Calculated properties

hR24-tungsten triboride (10-10) (R-3m, #166) (6.0 Å slab) was studied in DFT (PBEsol), where its workfunction equals 5.4 eV.
Within rVV10, a two-dimensional structure of WMo3ReS10 (Cm, #8) (number of layers: 2) is found to have a workfunction of 4.4 eV.
The As(S) defect in ordered Mg0.25Zn0.75S (P-43m, #215) (substitution level 1/16) was studied in SevenNet-0 (machine-learned potential), where its substitution energy E_sub equals 2.2 eV.
A two-dimensional structure of InSe2 (C2/m, #12) (1 layer thick) was studied in HSE06+D3, where its calculated minimum direct band gap equals 1.703 eV.
Within HSE12s, Rb2PdO2 (Immm, #71) is found to have a calculated energy gap of 3.5 eV.
The Au(Zn) defect in Hf2PdZnGe2 (Pmc21, #26) (substitution level 1/4) was studied in r2SCAN meta-GGA, where its DOS within ~0.4 eV of EF equals 0.446 states/eV per atom.
ordered Mg0.5Cd0.5S0.5Se0.5 (110) (P4/mmm, #123) (13.6 Å slab) was studied in r2SCAN meta-GGA, where its ionization potential (IP) equals 5.1 eV.
Ba4Cu2Au (C2/m, #12) was studied in PET-OMat-S (machine-learned potential), where its Debye temperature derived from elastic moduli equals 117.2 K.
Within BEEF-vdW, V5Se4 (I4/m, #87) is found to have a DOS within ~0.4 eV of EF of 0.786 states/eV per atom.
Within r2SCAN meta-GGA, Ta2Ge (I4/mcm, #140) is found to have a cell volume per atom of 17 Å³ per atom.
Within DFT-LDA, a two-dimensional structure of MoSn4S10 (C2/m, #12) (1 layer thick) is found to have a total magnetic moment per atom of 0.1 μ_B/atom.
Sr4Fe4O11 (Cmmm, #65) was studied in DFT (PBEsol) (remark: not the ground state), where its DOS within ~0.4 eV of EF equals 0.403 states/eV per atom, its near-EF spin polarization equals -38.49 % and its largest on-site spin moment equals 2.797 Bohr magnetons. As measured, Sr4Fe4O11 (Cmmm) has an ordered moment of 3.55 μB (for Fe, the largest, as the other Fe site stays paramagnetic).